DFT results

| Formula | Symmetry | System | observed | Functional | Remark | Result |
|---|---|---|---|---|---|---|
| SrCu₉Si₄ | #140 | - | volume 13.78 Å³/atom (diffraction) | DFT-r2SCAN | - | volume 13.5 A^3/atom |
| Tl2Zr3Te6 | C2/m | neutral Zr vacancy | - | r²SCAN+rVV10 | - | change in total cell magnetization due to one vacancy 0.00 Bohr magnetons |
| ZnAlON | #26 | - | - | r²SCAN+rVV10 | - | ρ 4.64 g/cm^3; formation energy with respect to competing phases -3 meV per atom; cohesion energy 5.00 eV atom⁻¹ |
| NaGaGeS₄ | #14 | - | - | r²SCAN+rVV10 | - | bulk modulus 15 GPa |
| Cu2BeGeSe4 | I-42m | - | - | DFT-HSE06 | - | theoretical direct band gap 0.88 eV; theoretical Eg (with SOC) 0.75 eV; ρ 5.33 g/cm^3; formation energy with respect to competing phases 24 meV per atom |
| CdBe₄Te₅ | #82 | - | - | r²SCAN+rVV10 | - | ΔEf -0.45 eV atom⁻¹ |
| HfNbC₂ | #166 | - | - | DFT-PBEsol | - | weighted surface energy γ̄ (Wulff shape) 1.785 J m⁻²; largest {hkl} Wulff area fraction 100 %; equilibrium crystal shape (ECS) flatness 1; degree of elongation of the equilibrium particle shape 1; ECS sphericity 0.81; formation energy E_f of 5 nm NPs -0.635 eV atom⁻¹ |
| Ba₄In₆O₁₃ | #45 | - | - | HSEsol | - | theoretical direct band gap 1.68 eV; ρ 6.83 g/cm^3; formation energy with respect to competing phases 34 meV per atom |
| Rb2HgSnTe4 | I-42m | (110) surface | - | DFT-r2SCAN | may be polar | surface energy 0.41 J m⁻² |
| Ta₄MoS₁₀ | #8 | - | - | r²SCAN+rVV10 | - | exfoliation energy (E_exf) 22.92 meV/Å^2 |
| LiB6 | Pm-3m | (111) surface | - | DFT-r2SCAN | - | workfunction 5.60 eV |
| FeNi₅Al₂ | #55 | - | - | DFT-r2SCAN | - | ΔEf -0.40 eV atom⁻¹ |
| Li₃TlNb₈O₂₂ | #1 | (0 1 1)-oriented surface | - | DFT-r2SCAN | perhaps lowered by a distortion | surface energy 0.81 J m⁻² |
| NbRuB3 | Cmcm | - | - | DFT-r2SCAN | - | volume 9.4 A^3/atom |
| In₂Te | #164 | selenium interstitial (Seᵢ) | - | r²SCAN+rVV10 | - | relaxation volume of one Se interstitial 51.8 Å³; change in total magnetic moment of the cell on adding one Se atom 0.00 Bohr magnetons |
| ordered Cd₀.₂Zn₀.₈Se | #119 | (1110)-oriented surface | - | r²SCAN+rVV10 | - | electron affinity at the semilocal level 4.33 eV; ionisation potential from a semi-local functional 5.91 eV |